First-principles data

Compound; Space group; Case; experiment; Functional; Remark; Result
AgInTe2; R-3m; Zn substituting for In, 1 in 7; -; DFT (r2SCAN); -; substitution energy 0.69 eV
hexagonal BN; No. 187; 2D form, 1-layer; BN (P-6m2): optical gap 5.83 eV (film, 1 layer, UV-vis absorption); PBE0@PBE; -; computed band gap 6.31 eV
tetragonal SrPdZnSi2; No. 119; (1 0 0) face, 6.4 Å thin film; -; DFT-PBE; -; density of states within about 0.2 eV of the Fermi level 0.404 states/eV per atom
MgZn2S2Se; P3m1; (11-20) surface, 7.8 Å film; -; GLLB-SC; -; computed smallest direct gap 4.489 eV
orthorhombic TaTi3Si4; No. 69; -; -; DFT-PBE; -; "density of states within about 0.4 eV of the Fermi level 0.603 states/eV per atom; energy of mixing from TiSi and TaSi in the Cmmm structure 3.106 meV/atom"
tetragonal CdO; No. 136; (0 0 1) face, 3.6 Å thin film; -; DFT-PBEsol; -; ionization energy 6.12 eV
AuPt; -; (110) film, about 8 Å thick, with Li for the outermost Au; -; DFT-PBEsol; -; "mean distance to the nearest neighbour 2.673 Å; height between the outermost atoms 5.717 Å; distance from a replaced site to the nearest atom of the rest of the film 2.712 Å"
hexagonal LiTlGe; No. 186; substitutional Sn impurity at the Tl site, 25% Sn substitution; -; DFT-PBEsol; -; "lattice constant a 4.552 Å; lattice constant c 7.239 Å; mean distance from the doped site to its 10 nearest neighbours 3.055 Å; change in volume per atom 0.465 %"
tetragonal CoNiSi4; No. 129; (1 0 0) face, 3.8 Å thin film; -; DFT-PBEsol; -; work function 4.73 eV
orthorhombic Mo2C; No. 60; (0 1 0) face, 6.1 Å thin film; -; DFT-PBE; -; density of states within about 0.2 eV of the Fermi level 0.790 states/eV per atom
SrCd2P2; -; (0001) thin film, approximately 15 Å thick, indexed in the ordered unit cell, with Zn on the outermost Cd sites; -; HSE06@PBE; -; ionization energy 5.37 eV
orthorhombic ordered Hf0.25Ti0.75Si2; No. 21; substitutional Zr impurity at the Ti site (site 2 of 2), 1/6 substitution; -; DFT-PBEsol; -; density of states within about 0.4 eV of the Fermi level 0.330 states/eV per atom
AlB2-type MnB2; P6/mmm; neutral B vacancy, 24-atom cell, B-rich; -; DFT-PBE; -; formation energy 0.74 eV
orthorhombic WTiO4; No. 65; (1 0 0) face, 13.4 Å thin film; -; DFT-PBE; -; work function 4.79 eV
trigonal SnPt2S6; No. 162; 2D form, 2 layers thick; -; r2SCAN+D3(BJ); -; "mean distance to the nearest neighbour 2.408 Å; height between the outermost atoms 8.361 Å; mean spacing of the layers 5.727 Å"
orthorhombic Cu2NiSn; No. 63; (0 0 1) face, 6.5 Å thin film; -; DFT-PBE; -; "mean distance to the nearest neighbour 2.606 Å; distance between the film's outermost nuclei 4.771 Å; shortest distance between two atoms 2.576 Å"
trigonal BaAg2S2; No. 164; substitutional K impurity at the Ba site, 25% K substitution; -; DFT-PBE; -; "computed widest gap near the Fermi level 0.964 eV; computed gap between filled and empty levels 0.000 eV"
HfSiO4; I41/amd; (110) surface, 9.4 Å film; -; DFT-PBEsol; doubtful: it includes the strain energy of another functional's geometry; surface energy 1.40 J/m²
NbN; -; (11-20) thin film, ~7 Å thick; -; optB86b-vdW; -; work function 4.29 eV
trigonal Ti3AlN4; No. 156; -; -; DFT-PBEsol; -; volume 11.5 Å³ per atom
SnGeS3; P21/c; sheet, 2 layers; -; rev-vdW-DF2; -; electron affinity 4.27 eV
CdI2-type MnI2; -; 2D form, 2 layers thick; -; DFT (LDA); not the ground state; electron affinity 4.75 eV
monoclinic ordered Ge0.5Si0.5O2; No. 5; substitutional Al impurity at the Si site, 1/6 substitution; -; DFT (LDA); -; "net spin moment of the cell 1.001 μB; largest spin moment on one atom 0.126 μB"
stannite-type Cu2ZnSnS4; -; substitutional Al impurity at the Sn site, 1/4 substitution; -; PET-OMAD-S (machine-learned potential); -; substitution energy -1.67 eV
trigonal In3ScAl2N6; No. 157; -; -; DFT (r2SCAN); -; "lattice constant a 5.869 Å; lattice constant c 5.444 Å"
wurtzite CuI; P63mc; (10-10) surface, 7.3 Å film; -; SevenNet-0 (machine-learned potential); -; surface energy 0.10 J/m²
Al3BiO6; R3; -; -; MACE-MPA-0 (machine-learned potential); -; "shear modulus (Hill average) 83.54 GPa; Young's modulus (Hill average) 215.5 GPa; elastic constant C11 320.0 GPa; elastic constant C12 132.9 GPa; elastic constant C13 84.98 GPa; elastic constant C33 298.8 GPa"
trigonal NbMoSe2Te2; No. 156; -; -; rev-vdW-DF2; -; density of states within about 0.4 eV of the Fermi level 0.463 states/eV per atom
tetragonal Ag2NiSn; No. 129; -; -; DFT (r2SCAN); -; density of states within about 0.2 eV of the Fermi level 0.411 states/eV per atom
InPb; C2/m; (010) surface, 13.7 Å film; -; DFT-PBEsol; -; work function 3.75 eV
Co; Fm-3m; Mn substituting for Co, 1 in 27; -; DFT-PBEsol; -; substitution energy 0.42 eV
PtNi3; -; (111) thin film, ~8 Å thick; -; DFT-PBEsol; -; "density of states within about 0.2 eV of the Fermi level 1.751 states/eV per atom; spin polarisation near the Fermi level -74.51 %; largest spin moment on one atom 0.761 μB"